Within HSE06 hybrid DFT, BeAg2SiSe4 (#82) is found to have a calculated energy gap of 2.50 eV.

Within HSE06 hybrid DFT, the (11-20) K4BeP2 surface (#166) (11.0 Å thick layer) is found to have a calculated energy gap of 1.15 eV.

Within HSE06 hybrid DFT, CuCd2GaTe3S (Cm) is found to have a calculated energy gap of 1.36 eV.

the (10-10) tantalum arsenide surface (#194) (14.4 Å thick layer) was studied in HSE06 hybrid DFT, where its calculated energy gap equals 0.00 eV.

Within r2SCAN+D3(BJ)-ATM, the (10-10) Hf6GaSb2 surface (#189) (6.5 Å thick layer) is found to have a calculated energy gap of 0.00 eV.

ScZr2Co (#62) was studied in vdW-DF3-opt2, where its calculated energy gap equals 0.00 eV.

the (001) lithium oxide surface (#136) (9.2 Å thick layer) was studied in DFT (PBEsol), where its calculated energy gap equals 3.07 eV. Experiment gives bulk Li2O (Fm-3m) a band gap of 8.0 eV.

Within HSE06 hybrid DFT, ScInCr2O8 (P-3m1) is found to have a calculated energy gap of 3.02 eV.

Within HSE06@PBE, rutile hafnium oxide is found to have a calculated energy gap of 5.82 eV. Experiment gives HfO2 (amorphous) a band gap of 5.7 eV (electron energy loss spectroscopy).

HgZn3S2Se2 (#25) was studied in DD-r2SCANH+SOC, where its calculated energy gap equals 1.88 eV.

Sr2Cu3Al6 (#189) was studied in HSE06 hybrid DFT, where its calculated energy gap equals 0.00 eV.

A thin film exposing the (001) face of TiNiCu2 (approximately 10 Å in thickness, {001}-oriented in the parent tetragonal frame, cobalt in place of the outermost copper) was studied in optB86b-vdW, where its calculated energy gap equals 0.00 eV.

Nb3Mo3Pt2 (#155) was studied in AM05, where its calculated energy gap equals 0.00 eV.

the (10-10) Mg2PdGa3 surface (#194) (13.6 Å thick layer) was studied in HSE06 hybrid DFT, where its calculated energy gap equals 0.00 eV.

A thin film exposing the (100) face of La3PtTe2 (approximately 9 Å thick, indexed in the unit cell of the ordered structure) was studied in HISS, where its calculated energy gap equals 0.00 eV.

Within r2SCAN+SOC, SrPd5Bi2 (Immm) is found to have a calculated energy gap of 0.00 eV.

the (100) VPd surface (#129) (18.3 Å thick layer) was studied in DFT-LDA, where its calculated energy gap equals 0.00 eV.

Within HSE12, the (110) Fe4GaAl5 surface (#123) (4.1 Å thick layer) is found to have a calculated energy gap of 0.00 eV.

A thin film exposing the (100) face of MnNi4Ge (≈11-Å-thick layer with the outermost Ni substituted by Pd, indices in the ordered crystal's lattice basis) was studied in r2SCAN meta-GGA, where its calculated energy gap equals 0.00 eV.

Within HSE06 hybrid DFT, the (010) CdHg2Zn2Te5 surface (#160) (8.9 Å thick layer) is found to have a calculated energy gap of 1.86 eV.

A (001) film of Lu2ZrO5 (about 11 Å thick (on the ordered crystal's own axes), with Sc for the outermost Lu) was studied in HSE12s+SOC, where its calculated energy gap equals 5.19 eV.

Mg2BiN (#166) was studied in HSE06 hybrid DFT, where its calculated energy gap equals 0.00 eV.

the (100) ScPd7Ga2 surface (#139) (6.0 Å thick layer) was studied in HISS, where its calculated energy gap equals 0.00 eV.

The (110) surface of Hf4MoPd3 (P4/mmm) (4.6 Å film) was studied in HSE06 hybrid DFT, where its calculated energy gap equals 0.00 eV.

HfZrCoSi2 (#12) was studied in HSE06 hybrid DFT, where its calculated energy gap equals 0.00 eV.

Ga4TeSeS2 (Pm) was studied in GW (G₀W₀@r2SCAN), where its calculated energy gap equals 2.13 eV.

the (11-20) Ga4AlN2P3 surface (#160) (5.4 Å thick layer) was studied in r2SCAN+SOC, where its calculated energy gap equals 1.10 eV.

Within r2SCAN meta-GGA, the (110) Sc3Se2S2 surface (#12) (7.0 Å thick layer) is found to have a calculated energy gap of 0.00 eV.

The (11-20) surface of CsTlZn2Sb2 (P-3m1) (9.0 Å film) was studied in vdW-DF3-opt1, where its calculated energy gap equals 0.82 eV.

Within HSE06 hybrid DFT, the (10-11) V2Pd2C surface (#166) (9.8 Å thick layer) is found to have a calculated energy gap of 0.00 eV.

Within HSE12, the (110) surface of Sc4Rh5In (P4/mmm) (4.5 Å film) is found to have a calculated energy gap of 0.00 eV.

Within PBEsol+DMFT, nickel metavanadate (#38) is found to have a calculated energy gap of 2.19 eV.